Calculated properties

When ordered AgIn0.5Ga0.5O2 (C2/m, no. 12) is calculated with GGA-PBEsol, the effective mass of electrons is 0.30 m_0.

When HfSSe (P3m1) (at 2 GPa) is calculated with PBE0, the calculated VBM–CBM gap is 1.92 eV.

When GaInCdO4 (Imma, no. 74) is calculated with HSE06@PBE, the calculated VBM–CBM gap is 2.42 eV.

We ran GGA-PBEsol on Sn (Pm-3m) and found that its crystallographic density Dx is 7.111 g/cm^3, its mean NN distance is 3.027 Å, its a-axis length is 3.027 Å and its mean distance between the tin site and the 6 closest atoms is 3.027 Å. As measured, Sn (white, tetragonal, I41/amd) has a density of 7.31 g/cm³ (298 K).

When Ag (R-3m) (-3% uniaxial strain along [1-100]) is calculated with PET-OMAD-S (machine-learned potential), the atomic volume is 16.5 Å³/atom. Measurements on unstrained Ag (Fm-3m) find a volume of 17.05 Å³/atom (293 K, diffraction).

We ran r2SCAN+rVV10 on Mg4Te3S (Cm) and found that its hole effective mass (harmonic mean over directions) is 0.549 m_0.

When AlAgLi2 (F-43m, no. 216) is calculated with PET-OMAD-S (machine-learned potential), the atomic volume is 15.1 Å³/atom. In experiments on it, the volume is 16.00 Å³/atom (diffraction).

We ran r2SCAN meta-GGA on Ge2Si3O10 (C2) and found that its hole effective mass (harmonic mean over directions) is 2.111 m_0.

When Co9Fe4Y3B2 (P6/mmm, no. 191) is calculated with GGA-PBE, the total magnetic moment per atom is 1.00 μB/atom.

When TiZr2N3 (P2/m, no. 10) is calculated with DFT-LDA (remark: doubtful: it includes the strain energy of another functional's geometry), the E_form is -2.11 eV per atom.

When NbWS4 (P-6m2) is calculated with r2SCAN meta-GGA, the near-Fermi-level density of states (DOS, window half-width ≈ 0.2 eV) is 0.408 states/eV per atom.

We ran GGA-PBE on AlCu (P-6m2, no. 187) and found that its near-Fermi-level density of states (DOS, window half-width ≈ 0.2 eV) is 0.244 states/eV per atom and its Fermi-surface average of vF is 8.679 10⁵ m/s.

We ran WC on ordered Mg0.625Cd0.375Se (P222, no. 16) and found that its lowest optical-branch frequency at the BZ center (negative for an imaginary mode) is 43.61 cm^-1.

When Ni6CoFe (R-3m, no. 166) is calculated with MEAM (force field), the atomic volume is 11.1 Å³/atom.

We ran WC on CuNi3Co4 (Pmmm, no. 47) and found that its total magnetic moment per atom is 1.06 μB/atom.

We ran GGA-PBEsol on ordered Ga1.5Al0.5O3 (Cm, no. 8) (+3.6% uniaxial strain along [100], other dimensions held) (remark: doubtful) and found that its hole effective mass (harmonic mean over directions) is 3.785 m_0.